{"compound": "aragonite-type lead(II) carbonate(011) slab", "method": "r2SCAN meta-GGA", "ionisation energy [eV]": 6.12}
{"compound": "ZrTl4Te4(11-20) slab", "space_group": "#148", "method": "r2SCAN+rVV10", "ionisation energy [eV]": 4.25}
{"compound": "Cu3BS3(210) slab", "space_group": "#62", "method": "r2SCAN+rVV10", "ionisation energy [eV]": 5.27}
{"compound": "Sc4HfSiO20As4(130) slab", "space_group": "#88", "method": "r2SCAN meta-GGA", "ionisation energy [eV]": 7.93}
{"compound": "GdCsO2(0001) slab", "space_group": "#194", "method": "r2SCAN+rVV10", "ionisation energy [eV]": 1.88}
{"compound": "ZrSe2", "space_group": "Fd-3m", "system": "(100) surface", "method": "r2SCAN meta-GGA", "ionisation energy [eV]": 5.84, "lab value": "ZrSe2 (P-3m1): ionisation energy 6.12 eV (single crystal, (001) face, photoemission)"}
{"compound": "Na8(O2)(OH)6", "space_group": "P-1", "system": "(-111) surface", "method": "r2SCAN+rVV10", "ionisation energy [eV]": 3.40}
{"compound": "K3GdB2O6(010) slab", "space_group": "#62", "method": "r2SCAN meta-GGA", "ionisation energy [eV]": 3.17}